DFT results

hexagonal KNaRb4Sb2 (P-6m2, hexagonal) | DFT (PBEsol) | volume: 42.7 Å³/atom
rhombohedral Br6C4 (R-3m, rhombohedral), at 4.5 GPa | HSE06+D3 | volume: 21.8 Å³/atom
tetragonal ordered Hf0.75Zr0.25O2 (P-4m2, tetragonal), -2% biaxial strain in the (110) plane | MACE-MPA-0 (machine-learned potential) | volume: 11.0 Å³/atom
hexagonal MgTe2Zr (P63/mmc, hexagonal), at 1 GPa | DFT (r2SCAN) | volume: 25.0 Å³/atom
tetragonal CdCu2GeTe4 (I-42m, tetragonal), +1.2% biaxial strain in the (001) plane | hybrid DFT (HSE06) | volume: 29.2 Å³/atom
tetragonal AlPt2Ti (P4/mmm, tetragonal) | DFT (PBEsol) | volume: 14.6 Å³/atom
MAX-phase CGaTi2, +2.4% uniaxial strain along [0001] | DFT (r2SCAN) | volume: 13.9 Å³/atom
tetragonal Cu3MnNi2Pd2 (P4mm, tetragonal) | PET-OMat-S (machine-learned potential) | volume: 12.6 Å³/atom
rhombohedral AlIn2NiO6 (R3, rhombohedral) | DFT (PBEsol) | volume: 10.3 Å³/atom
Cs2YScSe4 (P-3m1) | DFT (r2SCAN) | volume: 31.0 Å³/atom
tetragonal Hf4InRu5 (P4/mmm, tetragonal) | DFT (PBEsol) | volume: 16.5 Å³/atom
Be2F3I (Cm), +1% uniaxial strain along [010] | PET-OMAD-S+D3(BJ) (machine-learned potential) | volume: 18.4 Å³/atom
orthorhombic HgPb2Te3 (Immm, orthorhombic) | DFT (PBEsol) | volume: 31.3 Å³/atom
tetragonal F4Pt (I41md, tetragonal), -0.75% uniaxial strain along [110] | BLYP | volume: 14.0 Å³/atom [measured: unstrained F4Pt (Fdd2): volume = 12.71 Å³/atom (293 K, diffraction)]
orthorhombic Al2B5N4P3 (Imm2, orthorhombic) | DFT (PBEsol) | volume: 9.5 Å³/atom
tetragonal NiW4 (I4/m, tetragonal), -3% biaxial strain in the (001) plane | DFT (PBEsol) | volume: 14.6 Å³/atom
ZrCo4Cu (F-43m), spins parallel | DFT (LDA) | volume: 11.7 Å³/atom
hexagonal AsTa (P63/mmc, hexagonal) | SCAN | volume: 21.1 Å³/atom
LaSnSbO6 (P312) | TM | volume: 14.3 Å³/atom
Cd2Hg2ZnSe5 (I-4m2) | DFT (PBEsol) | volume: 27.3 Å³/atom
rhombohedral CGe8Si7 (R3m, rhombohedral) | DFT (r2SCAN) | volume: 20.2 Å³/atom
Mg3Hg2S3Te2 (I-4m2) | PET-MAD-S 1.6 (machine-learned potential) | volume: 27.8 Å³/atom
Al2Ga2P3As (P3m1) | DFT (PBEsol) | volume: 20.9 Å³/atom
Pt2Si (I4/mmm) | WC | volume: 15.4 Å³/atom [measured: volume = 15.49 Å³/atom (diffraction)]
tetragonal BeCdO4Sn (I-4, tetragonal) | r2SCAN+D3(BJ) | volume: 13.3 Å³/atom
W3ReS8 (P-6m2), +1.5% biaxial strain in the (0001) plane | r2SCAN+D3(BJ) | volume: 18.4 Å³/atom
orthorhombic Co3Ir3TaW (Amm2, orthorhombic), at 5 GPa | hybrid DFT (HSE06) | volume: 13.4 Å³/atom
trigonal AlGa2In3P3Sb3 (P31m, trigonal) | PET-MAD-S 1.6 (machine-learned potential) | volume: 27.3 Å³/atom
orthorhombic TiW (Cmm2, orthorhombic) | DFT (PBEsol) | volume: 15.8 Å³/atom
tetragonal O3PbZr (P4mm, tetragonal) | DFT (PBEsol) | volume: 14.4 Å³/atom [measured: O3PbZr (Pbam): volume = 14.27 Å³/atom (100 K, diffraction)]
Ta2TiSiC4 (P3m1), -1% biaxial strain in the (10-10) plane | DFT (r2SCAN) | volume: 12.7 Å³/atom
rhombohedral C5Ti4W (R3m, rhombohedral) | DFT (r2SCAN) | volume: 11.5 Å³/atom